Stillinger-Weber (force field) run on Cd3Hg2Se2Te3 (space group Cm) (remark: without LO-TO splitting) finished: highest zone-center phonon frequency = 239 cm⁻¹
SCAN run on monoclinic SbAlPAs (space group Cm, #8) finished: density of states within about 0.4 eV of the Fermi level = 0.165 states/eV per atom
PET-OMat-S (machine-learned potential) run on tetragonal Cu3SiTe4 (space group I-42m, #121) finished: shear modulus (Hill average) = 15.78 GPa, Young's modulus (Hill average) = 43.14 GPa, elastic constant C11 = 67.00 GPa, elastic constant C12 = 47.12 GPa, elastic constant C13 = 47.28 GPa, elastic constant C33 = 67.62 GPa
GW (G0W0@r2SCAN) run on La3MnAlS7 (space group P63), spins alternating (0001) planes finished: computed smallest direct gap = 3.370 eV
LMBJ run on montroydite (mercuric oxide), -0.8% isotropic strain within the (010) plane finished: computed smallest direct gap = 2.641 eV
HSE06 run on open-framework silicon (Si24) (space group Cmcm, #63) finished: volume = 21.6 Å³ per atom [expt.: Si (Fd-3m): volume = 20.02 Å³/atom (300 K, diffraction)]
LDA run on tetragonal TiHg2Ag2S4 (space group I-42m, #121) finished: formation energy = -0.31 eV per atom
r2SCAN run on orthorhombic La3CaSe4 (space group Cmmm, #65) finished: bulk modulus = 67 GPa
PBEsol run on Li2HgSiSe4 (space group Pmn21) (remark: doubtful) finished: hole mass (harmonic mean over directions) = 0.733 m_e
vdW-DF2 run on C4H4N6S2 (space group C2/c), at 8 GPa finished: volume = 9.6 Å³ per atom [expt.: C4H4N6S2 (C2/c) at ambient pressure: volume = 11.82 Å³/atom (293 K, diffraction)]
HSE06 run on GaAlSe2 (space group I4/mcm), +1.5% biaxial strain in the (001) plane finished: lattice constant a = 7.932 Å, lattice constant c = 6.179 Å, density = 4.351 g/cm³, mean distance to the nearest neighbour = 2.575 Å, shortest distance from Al to its first shell of neighbours = 2.403 Å, longest distance from Al to its first shell of neighbours = 2.403 Å
r2SCAN run on monoclinic Ag5LaSe4 (space group C2/m, #12), +1.6% (100) biaxial strain, out-of-plane dimension fixed finished: mean distance to the nearest neighbour = 2.712 Å, shortest distance from La to its first shell of neighbours = 3.016 Å, longest distance from La to its first shell of neighbours = 3.093 Å